Simulation summary

[HSE06] GaTi₂HfB (P4/mmm): calculated Eg = 0.00 eV
[r²SCAN] AlRu₅ (P6̄m2): calculated Eg = 0.00 eV
[PBEsol] Y₂CaS₃O (Cm): calculated Eg = 2.28 eV
[HSE06] K2NiF4-type ZrBa₂O₄: calculated Eg = 4.62 eV
[HISS] Hg₂ZnMgS₄ (I4̄2m): calculated Eg = 2.32 eV
[r²SCAN0] Ga₃Sc₅N₈ (Pmmm): calculated Eg = 2.78 eV
[HSE06] Ag₂BeGeS₄ (I4̄): calculated Eg = 2.70 eV
[r²SCAN] beta-zinc molybdenum oxide, under uniaxial strain of +3% in the [001] direction: calculated Eg = 2.52 eV [measured: unstrained ZnMoO4 (P2/c): band gap = 3.17 eV (powder, diffuse reflectance)]
[HISS+SOC] RhPt₃ (Cmmm): calculated Eg = 0.00 eV
[HSE06] Cd₂Fe (Cmcm), at the lattice parameters of FeZn₂: calculated Eg = 0.00 eV
[HSE06] Ru₂HfB₂ (I4/mmm), pressurized to 12 GPa: calculated Eg = 0.00 eV
[evGW0@r²SCAN] IrLiRb₂I₅Br (Cm): calculated Eg = 3.44 eV
[r²SCAN] AgCsI₂ (P4/nmm), at the lattice parameters of CsAgBr₂: calculated Eg = 1.59 eV
[HISS] Ga₂In₂AsP₂Sb (P2), (100) biaxial strain, ε = +2%: calculated Eg = 0.77 eV
[PBEsol+D3(BJ)] ZnCdMg₂O₄ (P4̄m2), (001) biaxial strain, ε∥ = +3%, ε⊥ = 0: calculated Eg = 1.22 eV
[optB86b-vdW] In2Ga6Se7S (P3m1), -0.5% biaxial strain in the (0001) plane: calculated Eg = 0.79 eV
[CAM-B3LYP+SOC] SiGe7O16 (P1): calculated Eg = 8.64 eV
[PBEsol] TaTiGe (P4/nmm): calculated Eg = 0.00 eV
[HSE06+D3] C₂HgN₂S₂ (P2₁/c): calculated Eg = 3.70 eV
[sX-LDA] Ba2Zn2OSe2F2 (I4/mmm): calculated Eg = 2.62 eV
[HSE06] HgCu₂SiSeS₃ (Cm): calculated Eg = 1.46 eV
[r²SCAN] SnCu₅ (C2/m), at the lattice parameters of Pt₅Sn: calculated Eg = 0.00 eV [measured: unstrained SnCu5 (phase not stated): band gap = 0 eV (metallic, no gap)]
[WC] Ca₂SrF₆ (P3̄1m), (0001) biaxial strain, ε = +1.6%: calculated Eg = 6.73 eV
[GW (G0W0 from r²SCAN)] Mg2Cd2HgTe5 (R3m), -3.6% biaxial strain in the (0001) plane, other dimensions held: calculated Eg = 1.65 eV